DFT results

HSE12s gives PbMn$_2$I$_6$ (lead manganese iodide) [C2/m] a maximum local spin moment of 4.767 μ_B.
HSE predicts that the Fe-Co-Pd-Ni compound Fe$_6$Co$_4$PdNi [P2/m] has a maximum local spin moment of 3.399 μ_B.
r²SCAN gives neutral V$_{\mathrm{Si}}$ in ordered Mg$_{0.5}$Zn$_{1.5}$SiO$_4$ [C2] (28-atom cell) (remark: doubtful) a maximum local spin moment of 0.738 μ_B.
HSE gives the (0 1 0) face of BaMnF$_4$ (barium manganese fluoride) [Cmc2$_1$] (15.1 Å film) (remark: not the ground state) a maximum local spin moment of 4.415 μ_B.
HSE03 predicts that Li$_2$MnZrSe$_4$ (lithium manganese zirconium selenide) [P2/m] (remark: not the ground state) has a maximum local spin moment of 4.587 μ_B.
HSE gives the (11-20) surface of RbEuS2 [R-3m] (6.2 Å film) (remark: doubtful: the result may have an error that comes from the set-up or the analysis) a maximum local spin moment of 6.382 μ_B.
GGA-PBEsol predicts that a sheet of CoO8Cl2 has a maximum local spin moment of 2.541 μ_B.
GGA-PBEsol predicts that Bi$_{\mathrm{Mn}}$ in Mg$_5$MnS$_6$ (magnesium manganese sulfide) [C2/m] (1 in 4) has a maximum local spin moment of 4.149 μ_B.
HSE gives the (1 1 0) face of NiBiO$_4$ (nickel bismuth oxide) [I4$_1$md] (7.1 Å film) a maximum local spin moment of 1.026 μ_B.
GGA-PBEsol predicts that Ca2ScOsO6 [P21/c] (remark: not the ground state; doubtful: two programs disagree under PBEsol) has a maximum local spin moment of 1.223 μ_B.
AM05 predicts that Ba3NiO4 [R-3c] has a maximum local spin moment of 1.247 μ_B.
HSE gives the (11$\bar{2}$0) face of RbCrSe$_2$ (rubidium chromium selenide) [R3m] (3.8 Å film) a maximum local spin moment of 3.336 μ_B.
GGA-PBEsol gives the (1 0 0) face of ScCoNiGe$_2$ (scandium cobalt nickel germanide) [I$\bar{4}$m2] (3.8 Å film) (remark: doubtful) a maximum local spin moment of 0.000 μ_B.
v2-sregTM gives the (10-10) surface of CsVMo2O8 [P-3m1] (4.9 Å film) a maximum local spin moment of 0.682 μ_B.
GGA-PBEsol predicts that the (0 1 0) face of LaCrS$_3$ (lanthanum chromium sulfide) [Pnma] (3.8 Å film) has a maximum local spin moment of 1.626 μ_B.
HLE16 gives KHoS$_2$ (potassium holmium sulfide) [R$\bar{3}$m] (remark: not the ground state) a maximum local spin moment of 3.337 μ_B.
BEEF-vdW gives Pu$_2$O$_2$S (plutonium(III) oxysulfide) [P$\bar{3}$m1] a maximum local spin moment of 4.982 μ_B.
HSE12 gives the (1 0 0) face of SrLaNiO$_4$ (strontium lanthanum nickel oxide) [I4mm] (7.6 Å film) a maximum local spin moment of 1.377 μ_B.
AM05 predicts that CaFeOSe [P2$_1$] has a maximum local spin moment of 3.190 μ_B. In experiments on CaFeOSe (Cmc21), the ordered moment is 3.52 μB (for Fe, 5 K, powder neutron diffraction).
vdW-DF2 predicts that YUO$_4$ (yttrium uranium oxide) [I4$_1$/amd] has a maximum local spin moment of 1.056 μ_B.
HSE gives Ba$_{\mathrm{Rb}}$ (next to 2 Br and 4 Cl) in ordered RbCl$_{0.75}$Br$_{0.25}$ [I4/mmm] (1 in 16) a maximum local spin moment of 0.011 μ_B.
r²SCAN predicts that CsFeMo2O8 [P-3] (remark: not the ground state) has a maximum local spin moment of 4.075 μ_B.
GGA-PBEsol gives the (100) surface of Li2EuGeS4 [I-42m] (9.7 Å film) a maximum local spin moment of 6.819 μ_B.
GGA-PBEsol predicts that Cu$_2$V$_2$O$_7$ (copper pyrovanadate) [Fdd2] (remark: not the ground state) has a maximum local spin moment of 0.585 μ_B. In experiments on Cu2V2O7 (Fdd2), the ordered moment is 0.84 μB (for Cu, 5 K, neutron powder diffraction).
GAM gives MnAuO$_3$ (manganese gold oxide) [P$\bar{1}$] (remark: not the ground state) a maximum local spin moment of 3.772 μ_B.
HSE gives Ta substituting for Ge in rutile GeO2 [P42/mnm] (1 in 8) (remark: doubtful: differences from other cells or methods may come from unequal k-meshes, smearings or other settings) a maximum local spin moment of 0.446 μ_B.
HSE gives Li3CeSb2 [P-3m1] a maximum local spin moment of 1.003 μ_B.
GGA-PBEsol predicts that LiFeC2O6 [R-3] (remark: not the ground state) has a maximum local spin moment of 3.947 μ_B.
r²SCAN+rVV10 predicts that Nb$_{\mathrm{V}}$ in HfVF$_6$ (hafnium vanadium fluoride) [Fm$\bar{3}$m] (1 in 4) has a maximum local spin moment of 2.430 μ_B.
AM05+SOC predicts that Re$_{\mathrm{Co}}$ in delafossite CoO$_2$Pt (1 in 7) has a maximum local spin moment of 1.658 μ_B and a magnitude of the largest atomic orbital magnetic moment of 0.026 μ_B.
GGA-PBEsol predicts that the (110) surface of Er2Si2O7 [C2/m] (5.3 Å film) has a maximum local spin moment of 2.811 μ_B.
HISS predicts that the (001) surface of InCrO3 [Pnma] (10.3 Å film) (remark: not the ground state) has a maximum local spin moment of 2.608 μ_B.